Calculated properties

r2SCAN+U gives a (210)-oriented Cr1 O6 Sb1 Zr1 surface (space group P4_2nm) (remark: may be polar) a surface energy σ of 1.61 J/m2. DFT-r2SCAN gives a (001)-oriented In2 N1 Zr4 surface (space group I4_1/amd) a surface energy σ of 1.18 J/m2. the study of a defect (r2SCAN, against HSE06's band edges) gives an interstitial nickel atom in La2 O5 Sr2 (space group Cmce) a defect formation energy for a midgap Fermi level, minimized over the allowed atomic chemical potentials of 2.56 eV and a midgap interstitial formation energy E_form relative to the elemental phase of 2.56 eV. DFT-r2SCAN gives Cu2 P1 Se3 (space group Imm2) a bulk modulus of 65 GPa. DFT-r2SCAN predicts that a (11-20)-oriented ordered ZnSe0.25S0.75 surface (space group R3m) has an ionization potential (IP) of 6.16 eV. DFT-r2SCAN predicts that NaCN2H (space group Pbcm) has a net magnetization of 0.00 Bohr magnetons per atom. r2SCAN+rVV10 gives C2 Co1 N2 S2 (space group C2/m) an elongation of the equilibrium crystal shape of 2.92, a flatness of the crystal's equilibrium form of 1.37, a relative area of the most exposed facet family in the Wulff construction of 33 %, a Wulff-shape surface energy Σγ_hkl A_hkl/ΣA_hkl of 0.20 J/m2, a formation energy E_f of 5 nm NPs of 0.162 eV/atom and a sphericity (Wulff construction) of 0.72. r2SCAN+U+rVV10 predicts that ilmenite-type MnGeO3 (space group R-3) has a ΔE_f of -2.00 eV/atom. r2SCAN+rVV10 gives ordered Cd0.75Zn0.25Te (space group P-43m) a net magnetization of 0.00 Bohr magnetons per atom. DFT-HSE06 gives witherite (BaCO3) (space group Pnma) a calculated min. direct gap of 6.28 eV. DFT-r2SCAN predicts that a dilute Pb solute in β-Nb2C has a dilute heat of solution of Pb of 4.34 eV, a lead solution energy E_sol at saturation of 4.34 eV and a change in supercell volume due to one Pb atom of 5.7 Å^3. DFT-r2SCAN gives Nb2Co12P7 (space group P-6) a mean atomic volume of 11.2 A^3/atom. DFT-r2SCAN gives Ti4GeC3 (space group P63/mmc) a calculated band gap E_g of 0.00 eV. In experiments on Sc (P63/mmc), the work function is 3.5 eV. DFT-r2SCAN predicts that the (0001) surface of hcp Sc (space group P63/mmc) has an E_vac − E_F of 3.76 eV. DFT-r2SCAN gives a dilute Ta solute in Zr4AlC3 (space group P63/mmc) a dilute heat of solution of Ta of -0.46 eV, a tantalum solution energy E_sol at saturation of -0.06 eV and a change in supercell volume due to one Ta atom of -5.3 Å^3. DFT-r2SCAN gives the (111) surface of CsInF3 (space group Fm-3m) an ionization potential (IP) of 5.11 eV.